Crystal  Symmetry  Case  measured  Functional  Remark  Result
Ni$_4$Rh$_3$  I4/mmm, No. 139  (001) slab, 12.2-Å-thick slab  -  DFT-LDA  -  magnetic moment 0.5 Bohr magnetons per atom
Al$_2$BGaInSb$_5$  Cm, No. 8  -  -  r²SCAN  -  mean atomic volume 28 A^3/atom
CaZrIr2Al  I-4m2  (100) surface, 6.3 Å film  -  vdW-DF3-opt1  -  WF 3.9 eV
Nb$_3$Se$_8$W  Cm, No. 8  -  -  OFR2  -  computed bandgap 0.0 eV
Cu$_4$Pt$_7$  P$\bar{1}$, No. 2  (010) slab, 13.8-Å-thick slab  -  vdW-DF-cx  doubtful: it includes the strain energy of another functional's geometry  surface energy σ 2.5 J m⁻²
CoCr$_2$  I4/mmm, No. 139  -  -  MEAM (force field)  doubtful: it relaxed to a cell whose proportions differ from the given one's by over 8%  compression modulus 176 GPa
Al$_3$NbPtW  R3m, No. 160  -  -  GGA-PBEsol  -  mean atomic volume 15 A^3/atom
CdMgSSe  P3m1, No. 156  -  -  M11  -  computed largest gap near E$_F$ 7.325 eV; computed highest occupied to lowest unoccupied eigenvalue gap 7.325 eV
IrO$_6$Sr$_4$  R$\bar{3}$c, No. 167  Ni atom occupying an Ir lattice site, 1/4 substitution  -  GGA-PBEsol  -  total spin magnetic moment of the cell 3 Bohr magnetons; largest local spin magnetic moment μ$_{spin}$ 0.496 Bohr magnetons
F$_6$InRh  C2/m, No. 12  nanosheet, 1L  -  rVV10  -  EA 6.0 eV
At$_2$Cl$_2$Cs$_2$Pb  I4/mmm, No. 139  -  -  GGA-PBEsol  -  computed lowest direct bandgap 2.174 eV
cubic O$_3$Sc$_2$  -  -  band gap 6.3 eV  TM  -  computed largest gap near E$_F$ 4.028 eV; computed highest occupied to lowest unoccupied eigenvalue gap 4.028 eV
Cd$_2$HgTe$_3$  Pmn2$_1$, No. 31  (100) slab, 6.9-Å-thick slab  -  optB88-vdW  doubtful: it includes the strain energy of another functional's geometry  surface energy σ 0.3 J m⁻²
V3AlC2  P63/mmc  N substituting for C, 1 in 16  -  HSE  -  substitutional energy -0.7 eV
Sc$_2$Te$_3$  P$\bar{1}$, No. 2  neutral vacancy on the Te sublattice (site 3 of 6), 40-atom supercell, Sc-rich conditions  -  DFT-LDA  doubtful: it includes the strain energy of another functional's geometry  energy of formation 0.8 eV
S$_6$Y$_5$  C2/m, No. 12  (010) slab, 17.3-Å-thick slab  -  MS1  -  mean density of states in a window of roughly ±0.2 eV centred on E$_F$ 0.381 states/eV per atom
Nb$_2$Si$_2$W  P4/mbm, No. 127  -  -  GGA-PBEsol  -  mean atomic volume 15 A^3/atom
Cs$_2$O$_4$U  I4/mmm, No. 139  -  formation enthalpy -461 kcal/mol (298 K)  r²SCAN  -  formation energy -2.8 eV/atom
AsCa$_2$Cu$_2$P  P$\bar{6}$m2, No. 187  -  -  N12-SX  -  computed bandgap 0.3 eV
Bi$_2$CaO$_6$  P$\bar{3}$1m, No. 162  (11$\bar{2}$0) slab, 11.1-Å-thick slab  -  HSE  -  computed bandgap 2.4 eV
AtLaNiO$_6$  P312, No. 149  Zr atom occupying a La lattice site, 1/6 substitution  -  r²SCAN  -  cell parameter a 5.290 Å; length of lattice vector c 5.024 Å; average nearest-neighbor distance at the 6-coordinate dopant site 2.158 Å; relative change in mean atomic volume -3.462 %
CaLa2ZrO6  R-3  -  -  HSE  -  cell parameter a 5.977 Å; length of lattice vector c 14.45 Å; theoretical density 5.628 g/cm3; average nearest-neighbor distance ⟨d$_{NN}$⟩ 2.168 Å; minimum distance between any two atoms 2.095 Å
Cu$_8$Pt$_3$  C2/m, No. 12  neutral C in an interstitial position, 33-atom simulation cell  -  HSEsol  doubtful: the k-mesh, or the interpolation on it, may be too coarse  mean density of states in a window of roughly ±0.4 eV centred on E$_F$ 0.258 states/eV per atom
As$_4$CdSi$_2$Zn  I$\bar{4}$, No. 82  -  -  DFT-LDA  -  computed bandgap 0.9 eV
Pd3Bi2S2  I213  neutral Bi interstitial, 28-atom cell  -  r²SCAN  -  mean density of states in a window of roughly ±0.4 eV centred on E$_F$ 0.337 states/eV per atom
HfZrZn4  F-43m  neutral Zn-on-Zr antisite, 24-atom cell  -  r²SCAN  -  average outward displacement of the defect's nearest neighbors 0.002 Å; maximum displacement of a host atom from its unrelaxed position 0.123 Å
As$_3$Nb$_5$P$_5$Ta$_3$  Cm, No. 8  neutral H in an interstitial position, 32-atom cell, μ$_i$ = μ$_i$(pure element)  -  N12  doubtful: it includes the strain energy of another functional's geometry  energy of formation -0.1 eV
PdPt$_3$W$_2$  Pmm2, No. 25  -  -  GGA-PBEsol  -  computed bandgap 0.0 eV
AsGe$_5$La$_8$  I$\bar{4}$, No. 82  neutral vacancy on the Ge sublattice (site 2 of 2), 28-atom cell, μ$_i$ = μ$_i$(pure element)  -  MACE-MPA-0 (machine-learned potential)  -  energy of formation 2.3 eV
AgBiCl$_6$Rb$_2$  I4/m, No. 87  (100) slab, 11.0-Å-thick slab  -  r²SCAN  -  EA 3.8 eV
AuIn$_2$Yb  Cmcm, No. 63  -  volume 23.16 Å³/atom (diffraction)  r2SCAN+SOC  -  mean atomic volume 23 A^3/atom
AlMg$_2$Zn$_2$  P4/mbm, No. 127  -  -  PET-OMAD-S (machine-learned potential)  -  VRH shear modulus G 25.85 GPa; VRH-averaged elastic modulus E 67.34 GPa; stiffness matrix element C11 96.11 GPa; stiffness matrix element C12 44.93 GPa; stiffness matrix element C13 39.50 GPa; stiffness matrix element C33 76.73 GPa